Computed values

Within r²SCAN+SOC, Ti2MoPd in Fm-3m is found to have a density of states within about 0.4 eV of the Fermi energy of 0.536 states/eV per atom. A neutral missing Br atom (VBr) in BrSSb in C2/m, #12 (36 atoms/cell) was studied in HSE06+D3(BJ), where its theoretical widest band gap in the vicinity of the Fermi level equals 1.604 eV and its theoretical highest occupied to lowest unoccupied eigenvalue gap equals 0.000 eV. Measurements on undoped BrSSb (Pnma) find a band gap of 2.22 eV. Within BLYP, a (001) slab of AuCuPd3 in C2/c, #15 (4.5 Å thick film) (remark: doubtful: it includes the strain energy of another functional's geometry) is found to have a surface energy σ of 0.86 J m-2. Cu4PtTa in F-43m, #216 was studied in DFT (PBEsol), where its density of states within about 0.4 eV of the Fermi energy equals 0.440 states/eV per atom.